Simulation summary

We ran DFT (LDA) on NbMoN2 (space group P-3m1) and found that its average volume per atom is 10.0 A^3/atom. When Ca3Hf3Al2C2 (space group P-4m2) is calculated with PET-OMat-S (machine-learned potential), the average volume per atom is 20.6 A^3/atom. We ran rev-vdW-DF2 on gamma-germanium(II) telluride and found that its average volume per atom is 27.0 A^3/atom. Experimentally, GeTe (Fm-3m) has a volume of 27.27 Å³/atom (diffraction). When SbTaC2 (space group P63mc) is calculated with DFT (LDA) (remark: doubtful: it relaxed to a cell whose proportions differ from the given one's by over 8%), the average volume per atom is 17.5 A^3/atom. When CaPbHfTiO6 (space group Pm) (at 3 GPa) is calculated with MACE-MPA-0 (machine-learned potential), the average volume per atom is 13.1 A^3/atom. We ran DFT-PBEsol on InGaN2 (space group P3m1) and found that its average volume per atom is 13.4 A^3/atom. When rock salt yttrium monoselenide (space group Fm-3m) is calculated with DFT-r2SCAN, the average volume per atom is 23.9 A^3/atom. In experiments on it, the volume is 23.76 Å³/atom (diffraction). We ran DFT-PBE on Er2Fe2RhSn5 (space group Ibam) and found that its average volume per atom is 20.8 A^3/atom. We ran SevenNet-0 (machine-learned potential) on SnS (space group Pnma) and found that its average volume per atom is 25.7 A^3/atom. Experimentally, it has a volume of 24.31 Å³/atom (diffraction). We ran MACE-MPA-0 (machine-learned potential) on ε-FeSi (space group P213) and found that its average volume per atom is 10.7 A^3/atom. We ran rev-vdW-DF2 on WReTe4 (space group P-6m2) and found that its average volume per atom is 25.7 A^3/atom. We ran DFT-PBE on YNb3C3 (space group P-6m2) and found that its average volume per atom is 16.3 A^3/atom. When Fe3Co7 (space group Amm2) (-2% biaxial strain in the (001) plane) is calculated with EAM (force field), the average volume per atom is 11.0 A^3/atom. When Ga3P2Sb (space group P3m1) is calculated with DFT-PBEsol, the average volume per atom is 22.7 A^3/atom. When PtNi4 (space group R-3m) (-1% biaxial strain in the (0001) plane) is calculated with PET-OMat-S (machine-learned potential), the average volume per atom is 11.9 A^3/atom. When β-trisilicon tetranitride (at 4 GPa, started as P63/m) is calculated with PET-MAD-S 1.6 (machine-learned potential), the average volume per atom is 10.2 A^3/atom. In the lab, Si3N4 (P63/m) at ambient pressure shows a volume of 10.39 Å³/atom (150 K, diffraction). We ran DFT-PBE on cubic perovskite PbSnO3 (space group Pm-3m) (at 8 GPa) and found that its average volume per atom is 13.4 A^3/atom. Experiment gives PbSnO3 (Fd-3m) at ambient pressure a volume of 15.39 Å³/atom (diffraction). When InAlPAs (space group P3m1) is calculated with DFT-PBEsol, the average volume per atom is 24.0 A^3/atom. When C49 HfSi2 (space group Cmcm) is calculated with rev-vdW-DF2, the average volume per atom is 16.3 A^3/atom. Experimentally, HfSi2 (Cmcm) has a volume of 16.23 Å³/atom (diffraction). When WMoSi2C4 (space group P3m1) (+0.5% biaxial strain in the (0001) plane) is calculated with DFT-PBEsol, the average volume per atom is 11.5 A^3/atom. When fluorite-type Al2Cu is calculated with EAM (force field), the average volume per atom is 15.2 A^3/atom. Experimentally, Al2Cu (I4/mcm) has a volume of 14.96 Å³/atom (diffraction). We ran DFT-r2SCAN on AuTe2I (space group Pmma) (+2.4% biaxial strain in the (001) plane) and found that its average volume per atom is 32.8 A^3/atom. Experimentally, unstrained AuTe2I (Pmma) has a volume of 30.24 Å³/atom (diffraction). When niobium diarsenide (space group C2/m) is calculated with CHGNet 0.3.0 (machine-learned potential), the average volume per atom is 18.7 A^3/atom. As measured, NbAs2 (C2/m) has a volume of 18.01 Å³/atom (295 K, diffraction). We ran PET-OMat-S (machine-learned potential) on vanadium(IV) oxide (space group I41/amd) and found that its average volume per atom is 11.4 A^3/atom. Measurements on VO2 (P21/c) find a volume of 9.84 Å³/atom (diffraction).